Simulation summary

1. Ga5As3Sb2 in C2: PBE+D3 theoretical band gap 0.00 eV [experiment: GaAs0.6Sb0.4 (alloy, F-43m): band gap 0.95 eV (298 K, E0 transition; flash-evaporated films and bulk samples, optical measurement)]
2. orthorhombic ordered Ta0.5Nb0.5Sb in Imm2, #44: LAK theoretical band gap 0.00 eV
3. monoclinic HfO4Si in C2, #5: PBE0 theoretical band gap 6.92 eV [experiment: HfO4Si (amorphous): band gap 6.0 eV]
4. tetragonal lanthanum manganese aluminum oxide (La2MnAlO6) in P4/mmm, #123: PW91 theoretical band gap 0.00 eV
5. WSSe, sheet: SCAN theoretical band gap 1.69 eV
6. tetragonal barium indium vanadium oxide (Ba2InVO6) in P4/mmm, #123: GGA-PBEsol theoretical band gap 0.00 eV
7. PtCo2NiB2 in Cm, on the lattice of MnCo2NiB2: GGA-PBEsol theoretical band gap 0.00 eV
8. tetragonal O3W in P4/ncc, #130: HSE06@PBE theoretical band gap 2.20 eV [experiment: O3W (monoclinic, P21/c): band gap 2.8 eV]
9. GeBi2Sb2Te7 in P3m1, -3% biaxial strain in the (0001) plane: HSE06@PBE theoretical band gap 0.31 eV
10. tetragonal sodium bismuth tin oxide (NaBiSn2O6) in P4mm, #99, at a pressure of 4.5 GPa: r²SCAN theoretical band gap 2.45 eV
11. orthorhombic ordered Zr0.25Ti0.75O2 in C222, #21: LDA theoretical band gap 2.17 eV
12. Mg2Zn3O5 in Imm2, -1% biaxial strain in the (010) plane: GGA-PBEsol theoretical band gap 1.35 eV [experiment: Zn0.6Mg0.4O (alloy, wurtzite, P63mc): optical gap 4.35 eV (film, 298 K, direct-gap plot, excitonic edge, barrier layer, optical transmittance)]
13. TiWO4 in Cmmm, +2.4% biaxial strain in the (001) plane: revPBE theoretical band gap 0.00 eV
14. rhombohedral ordered Cd0.5Hg0.5S0.5Se0.5 in R3m, #160, at a pressure of 4 GPa: GGA-PBE theoretical band gap 0.00 eV
15. alpha-NaS, -1% uniaxial deformation along [1-100]: HSE06@PBE theoretical band gap 1.83 eV
16. CrN in I4/mmm, -1.2% biaxial strain in the (001) plane: LDA theoretical band gap 0.00 eV
17. tetragonal Fe2Co3Cu3 intermetallic in P4mm, #99, (001)-plane biaxial strain: +3.6%: GGA-PBE theoretical band gap 0.00 eV
18. B5AlN6 in R3: GGA-PBEsol theoretical band gap 4.99 eV
19. Y2CdZrO6 in P21/c, -3% uniaxial strain along [100]: HSE06@PBE theoretical band gap 3.67 eV
20. trigonal ordered MoSe1.5Te0.5 in P3m1, #156, (0001)-plane biaxial strain: -2%: GLLB-SC theoretical band gap 1.03 eV [experiment: MoSe1.5Te0.5 (alloy, P63/mmc): optical gap 1.42 eV (1 layer, photoluminescence peak)]
21. monoclinic ordered Ta0.5Nb0.5P in Cm, #8: rSCAN theoretical band gap 0.00 eV
22. cooperite (PtS), (100)-plane biaxial strain: -1.5%: GFN1-xTB (tight binding) theoretical band gap 0.00 eV [experiment: unstrained PtS (P42/mmc): optical gap 1.4 eV (at an unstated temperature, by diffuse reflectance)]
23. Ga2Al2GeO8 in C2/m, at 1.5 GPa: r2SCAN+D3(BJ) theoretical band gap 3.76 eV
24. PtNi6 in C2/m, no spin: LDA theoretical band gap 0.00 eV